Simulation summary

VSiC2 in P6_3mc | PET-MAD-S 1.6 (machine-learned potential) | elastic stiffness c44 74.04 GPa | maximum zone-centre vibrational frequency of the computational cell 783.8 cm^-1 | polycrystalline Poisson's ratio ν (Hill average) 0.316 | longitudinal sound speed in the polycrystalline material 9.325 km s⁻¹ | polycrystalline shear wave velocity 4.835 km s⁻¹ | θ_D^el 725.8 K
rutile tin dioxide | RPBE | elastic stiffness c44 80.61 GPa | polycrystalline Poisson's ratio ν (Hill average) 0.279 | longitudinal sound speed in the polycrystalline material 6.397 km s⁻¹ | polycrystalline shear wave velocity 3.541 km s⁻¹ | θ_D^el 500.5 K [lab value: C44 = 103.1 GPa (single crystal, 300 K), Poisson's ratio = 0.291 (polycrystal, 293 K), longitudinal speed of sound = 7.02 km/s (rutile), transverse speed of sound = 3.75 km/s (rutile, polycrystal), Debye temperature = 563 K (rutile)]